PET-MAD-S 1.6 (machine-learned potential) gives Ca2PdNiZn in Imm2 (at 10 GPa) (remark: without LO-TO splitting) a highest phonon wavenumber at q = 0 (without LO–TO splitting) of 265 cm⁻¹.

r2SCAN gives Hg4MgZnSeTe5 in Cm, monoclinic a ρ of 6.786 g/cc, a nearest-neighbor distance averaged over all atoms of 2.719 Å, a lattice constant a of 15.01 Å, a length of lattice vector b of 4.529 Å, a c-axis length of 12.80 Å and a lattice angle β of the conventional cell of 115.2 °.

HSEsol+SOC predicts that Cu2ZnSnSe3Te in Cm, monoclinic ((001)-plane biaxial strain: +1.2%) (remark: doubtful) has a calculated direct band gap of 0.287 eV.

PBEsol predicts that ordered Rb2Te0.5Se0.5 in P4/mmm, tetragonal has an effective mass of electrons of 0.30 m0.

SevenNet-l3i5 (machine-learned potential) gives Ba2Nb2O7 in C2/m, monoclinic (at 4 GPa) a V/N of 18 Å³ per atom.

PET-OMAD-S+D3(BJ) (machine-learned potential) gives ZrSe5 in Cmcm, orthorhombic a V/N of 24 Å³ per atom.

r2SCAN gives TaNb2 in Fd-3m, cubic (remark: doubtful) a ρ of 10.97 g/cc.

PBEsol predicts that ordered Zn0.25Mg0.75 in P-6m2, hexagonal (remark: without LO-TO splitting) has a highest phonon wavenumber at q = 0 (without LO–TO splitting) of 254 cm⁻¹.

BEEF-vdW predicts that 1T-silicon ditelluride (uniaxially strained by +2% along [11-20]) has a lowest zone-centre optic mode frequency (negative when imaginary) of 74.80 cm⁻¹.

HSE06 predicts that Ta2Al in I4/mmm, tetragonal has an average DOS within approximately ±0.2 eV of the Fermi level of 0.691 states/eV per atom and an average Fermi velocity of 4.277 10⁵ m/s.

CHGNet 0.3.0 (machine-learned potential) predicts that Ti6O in P-31m, trigonal has a V/N of 16 Å³ per atom. Measurements on it find a volume of 15.43 Å³/atom (diffraction).

HSE06 gives NiAs-type SnCu ((0001)-plane biaxial strain: +2%) (remark: without LO-TO splitting) a highest phonon wavenumber at q = 0 (without LO–TO splitting) of 229 cm⁻¹.